DFT results

PET-OMAD-S (machine-learned potential) run on Ta3VC4 (space group No. 11) finished: volume per atom = 10.4 A^3/atom
rigid-ion Morse (force field) run on Mg2SiO4 (space group No. 139) finished: volume per atom = 9.6 A^3/atom [observed: Mg2SiO4 (Pnma): volume = 10.37 Å³/atom (298 K, diffraction)]
DFT-PBE run on MnCo4Ni3 (space group No. 115) finished: volume per atom = 11.1 A^3/atom
DFT-PBE run on rhombohedral BiAlO3, at 2.5 GPa, started as P1 finished: volume per atom = 11.2 A^3/atom
MACE-MPA-0 (machine-learned potential) run on TaWC2 (space group No. 12), -2.25% biaxial strain in the (001) plane finished: volume per atom = 10.6 A^3/atom
DFT-PBE run on SnGeN2 (space group R3m) finished: volume per atom = 17.9 A^3/atom
DFT-PBEsol run on zinc-blende BP (space group F-43m), +1.5% biaxial strain in the (001) plane finished: volume per atom = 12.1 A^3/atom [observed: unstrained BP (F-43m): volume = 11.77 Å³/atom (diffraction)]
PET-OMat-S (machine-learned potential) run on YSc6N7 (space group No. 166), -1.5% biaxial strain in the (0001) plane finished: volume per atom = 11.7 A^3/atom